Simulation summary

CrWO3(OH)3 [R3] by r²SCAN => site magnetic moment (max.) 2.38 μB, saturation magnetic polarisation J_s 0.00 T, E(lowest non-FM order) − E(FM) -4 meV per magnetic atom
Al2Au2Eu [I4/mmm] by r²SCAN => site magnetic moment (max.) 6.83 μB, saturation magnetic polarisation J_s 0.00 T, magnitude of the spin polarization at the Fermi level 0.0 %, E(lowest non-FM order) − E(FM) -11 meV per magnetic atom
InCu2Ti2 [P4/mbm] by r²SCAN => site magnetic moment (max.) 0.47 μB, saturation magnetic polarisation J_s 0.00 T, magnitude of the spin polarization at the Fermi level 0.0 %, E(lowest non-FM order) − E(FM) -7 meV per magnetic atom
ZnMnO2 [Pna21] by r²SCAN+U => site magnetic moment (max.) 4.03 μB, saturation magnetic polarisation J_s 0.00 T, E(lowest non-FM order) − E(FM) -78 meV per magnetic atom
Ba2MnTaO6 [I4/mmm] by PBE => site magnetic moment (max.) 3.11 μB, saturation magnetic polarisation J_s 0.00 T, E(lowest non-FM order) − E(FM) -21 meV per magnetic atom
BeCo2Fe [Fm-3m] by r²SCAN => site magnetic moment (max.) 2.74 μB, saturation magnetic polarisation J_s 1.48 T, magnitude of the spin polarization at the Fermi level 44 %, E(lowest non-FM order) − E(FM) 120 meV per magnetic atom
He2FeSiF6 [I4/mmm] by r²SCAN+U => site magnetic moment (max.) 3.49 μB, saturation magnetic polarisation J_s 0.00 T, E(lowest non-FM order) − E(FM) -2 meV per magnetic atom
RuRhO4 [I4_1md] by r²SCAN => site magnetic moment (max.) 0.60 μB, saturation magnetic polarisation J_s 0.00 T, magnitude of the spin polarization at the Fermi level 0.0 %, E(lowest non-FM order) − E(FM) -21.3 meV per magnetic atom
brownmillerite C4AF by r²SCAN+U => site magnetic moment (max.) 3.88 μB, saturation magnetic polarisation J_s 0.00 T, E(lowest non-FM order) − E(FM) -222 meV per magnetic atom
Cu3Ni7Te2 [P-4m2] by PBE => site magnetic moment (max.) 0.23 μB, saturation magnetic polarisation J_s 0.00 T, magnitude of the spin polarization at the Fermi level 0.0 %, E(lowest non-FM order) − E(FM) 0.0 meV per magnetic atom
lithium nickelate (LiNiO2) [C2/m] by r²SCAN (remark: the magnetic order is undecided) => site magnetic moment (max.) 0.82 μB, saturation magnetic polarisation J_s 0.35 T, E(lowest non-FM order) − E(FM) 1 meV per magnetic atom
Al8Mn4Th [I4/mmm] by r²SCAN => site magnetic moment (max.) 2.93 μB, saturation magnetic polarisation J_s 0.00 T, magnitude of the spin polarization at the Fermi level 0.0 %, E(lowest non-FM order) − E(FM) -8 meV per magnetic atom
PtRhO4 [Cmmm] by r²SCAN (remark: the magnetic order is undecided) => site magnetic moment (max.) 0.32 μB, saturation magnetic polarisation J_s 0.16 T, magnitude of the spin polarization at the Fermi level 50 %, E(lowest non-FM order) − E(FM) 0.0 meV per magnetic atom
MnCa2N2 [I4/mmm] by r²SCAN+rVV10 => site magnetic moment (max.) 3.13 μB, saturation magnetic polarisation J_s 0.00 T, magnitude of the spin polarization at the Fermi level 0.0 %, E(lowest non-FM order) − E(FM) -7.9 meV per magnetic atom
trirutile WCr2O6 by HSE06 => site magnetic moment (max.) 2.43 μB, saturation magnetic polarisation J_s 0.00 T, E(lowest non-FM order) − E(FM) -15 meV per magnetic atom; vs expt.: ordered moment = 2.14 μB (for Cr, 4.2 K)
Sn6Mn6Sc [P6/mmm] by PBE => site magnetic moment (max.) 2.33 μB, saturation magnetic polarisation J_s 0.66 T, magnitude of the spin polarization at the Fermi level 47 %, E(lowest non-FM order) − E(FM) 0.0 meV per magnetic atom; vs expt.: ordered moment = 2.15 μB (powder, for Mn, 2 K, neutron diffraction)
NiMnTe [F-43m] by PBE => site magnetic moment (max.) 3.87 μB, saturation magnetic polarisation J_s 0.00 T, magnitude of the spin polarization at the Fermi level 0.0 %, E(lowest non-FM order) − E(FM) -32 meV per magnetic atom
iron(III) chloride (FeCl3) [P-62c] by r²SCAN+rVV10 => site magnetic moment (max.) 3.89 μB, saturation magnetic polarisation J_s 0.00 T, E(lowest non-FM order) − E(FM) -111.3 meV per magnetic atom; vs expt.: FeCl3 (R-3): ordered moment = 4.3 μB (for Fe, 4.2 K, neutron diffraction)
V4MnO5 [C2/m] by r²SCAN => site magnetic moment (max.) 4.05 μB, saturation magnetic polarisation J_s 0.00 T, E(lowest non-FM order) − E(FM) -366 meV per magnetic atom
ThFeO3F2 [C2/c] by r²SCAN => site magnetic moment (max.) 3.08 μB, saturation magnetic polarisation J_s 0.00 T, E(lowest non-FM order) − E(FM) -1 meV per magnetic atom
Sc3Sn [Pm-3m] by r²SCAN => site magnetic moment (max.) 0.65 μB, saturation magnetic polarisation J_s 0.34 T, magnitude of the spin polarization at the Fermi level 55 %, E(lowest non-FM order) − E(FM) 43 meV per magnetic atom
PtRh3Ni [Cm] by PBE => site magnetic moment (max.) 0.37 μB, saturation magnetic polarisation J_s 0.12 T, magnitude of the spin polarization at the Fermi level 1 %, E(lowest non-FM order) − E(FM) 0.0 meV per magnetic atom
Fe2ZnCd4O7 [C2/m] by r²SCAN+U => site magnetic moment (max.) 3.43 μB, saturation magnetic polarisation J_s 0.00 T, E(lowest non-FM order) − E(FM) -22 meV per magnetic atom
Y2LaH4 [R-3m] by r²SCAN => site magnetic moment (max.) 0.11 μB, saturation magnetic polarisation J_s 0.06 T, magnitude of the spin polarization at the Fermi level 8 %, E(lowest non-FM order) − E(FM) 50 meV per magnetic atom